PET-OMat-S (machine-learned potential) predicts that IrNi$_{7}$Si$_{8}$ (space group Cm, #8) (at 6 GPa) (remark: doubtful: it relaxed to a cell whose proportions differ from the given one's by over 8%) has a volume of 12.0 Å3/atom. r2SCAN+D3(BJ) predicts that Nb$_{2}$WMoS$_{8}$ (space group P3m1, #156) (+3% biaxial strain in (0001), no Poisson relaxation) has an average nearest-neighbor distance ⟨d$_{NN}$⟩ of 2.461 Å, a minimum distance from Mo to its nearest neighbors of 2.446 Å and a maximum distance from Mo to its first-shell neighbors of 2.448 Å. r2SCAN+rVV10 predicts that Hf$_{3}$ZrO$_{8}$ (space group Amm2, #38) (-1.6% [100] uniaxial strain) (remark: doubtful) has a hole effective mass m$_{h}$* harmonically averaged over directions of 1.181 m_e. PET-OMAD-S (machine-learned potential) predicts that Os$_{2}$Se$_{3}$Te (space group P3m1, #156) (remark: doubtful: it includes the strain energy of another functional's geometry) has an E$_{f}$ of 0.20 eV/atom. r²SCAN gives RbKCl$_{2}$ (space group P4/mmm, #123) (under uniaxial strain of -2.4% in the [001] direction, other dimensions fixed) a calculated E$_{g}$ (direct) of 5.571 eV. r²SCAN predicts that GaBAs$_{2}$ (space group P-4m2, #115) (keeping the GaBP$_{2}$ lattice) has an average nearest-neighbor distance ⟨d$_{NN}$⟩ of 2.115 Å and an average As-site bond length (4 nearest neighbors) of 2.173 Å. HSE06@PBE gives an ultrathin sheet of WSe$_{2}$ (isotropic in-plane strain of +2%) a calculated band-gap energy of 1.78 eV. LDA predicts that In$_{2}$GaNAs$_{2}$ (space group P3m1, #156) (remark: doubtful: it includes the strain energy of another functional's geometry) has an E$_{f}$ of 0.02 eV/atom. PET-OMat-S (machine-learned potential) predicts that Fe6CoPt (space group P4/mmm) has an E$_{f}$ of -0.06 eV/atom. SevenNet-l3i5 (machine-learned potential) gives MoV$_{3}$O$_{8}$ (space group C2/m, #12) (+1.5% (001) biaxial strain) a strain energy E$_{s}$ of 3.082 meV atom⁻¹ and a mean biaxial stress (tension positive) of 3.043 GPa. GGA-PBEsol predicts that TiWRu$_{2}$ (space group P4/mmm, #123) has a bulk elastic modulus of 280 GPa. GGA-PBEsol predicts that beta-TeO$_{3}$ (-1.5% (0001) biaxial strain) has a volume of 11.4 Å3/atom. Experiment gives unstrained TeO3 (R-3c) a volume of 11.27 Å³/atom (diffraction). rigid-ion Morse (force field) predicts that Ca2SnZrO6 (space group Fm-3m) (at 20 GPa) has a softest optical mode frequency at q = 0 (negative if unstable) of -267.4 cm-1. GGA-PBE predicts that BaPbZr$_{2}$O$_{6}$ (space group P4/mmm, #123) (-0.5% (001) biaxial strain) has a strain energy E$_{s}$ of 0.816 meV atom⁻¹ and a mean biaxial stress (tension positive) of -1.671 GPa. AM05 gives PbBeS$_{2}$ (space group R-3m, #166) a volume of 18.1 Å3/atom. GFN1-xTB (tight binding) predicts that GaB$_{5}$N$_{3}$P$_{3}$ (space group P3m1, #156) (at 3 GPa) has a D(E) averaged from about 0.4 eV below to about 0.4 eV above E$_{F}$ of 0.091 states/eV per atom. GGA-PBEsol predicts that LaTiAl4 (space group P6/mmm) (+4.5% uniaxial strain along [11-20]) has a softest optical mode frequency at q = 0 (negative if unstable) of 125.7 cm-1. GGA-PBEsol predicts that Mg$_{4}$TeO$_{7}$ (space group F-43m, #216) (-2.4% (001) biaxial strain) (remark: doubtful) has a hole effective mass m$_{h}$* harmonically averaged over directions of 1.962 m_e. GGA-PBEsol predicts that Bi$_{2}$CuSn (space group Pm, #6) (keeping the In$_{2}$CuSn lattice) has an average nearest-neighbor distance ⟨d$_{NN}$⟩ of 2.890 Å and a mean radius of the first coordination shell around the bismuth site of 3.265 Å. PET-OMAD-S (machine-learned potential) predicts that TaNb2CN2 (space group Immm) (+1.5% uniaxial strain along [010]) has a strain energy E$_{s}$ of 4.154 meV atom⁻¹ and a uniaxial stress σ (positive in tension) of 8.123 GPa. r²SCAN predicts that LaNi2As2 (space group P4/nmm) (-3.6% biaxial strain in the (001) plane) has a D(E) averaged from about 0.2 eV below to about 0.2 eV above E$_{F}$ of 0.486 states/eV per atom. GGA-PBEsol predicts that WMo2N3 (space group P-6m2) has a ρ$_{calc}$ of 11.73 g/cm³, an average nearest-neighbor distance ⟨d$_{NN}$⟩ of 2.158 Å, a cell length a of 2.829 Å, a c of 17.06 Å and an average W-site bond length (6 nearest neighbors) of 2.168 Å. r²SCAN gives an ultrathin sheet of Al$_{4}$Se$_{3}$S an IP of 6.10 eV. SevenNet-l3i5 (machine-learned potential) predicts that SnPb$_{2}$SiGe$_{4}$ (space group Amm2, #38) (+1.5% (010) biaxial strain) has a volume of 29.4 Å3/atom.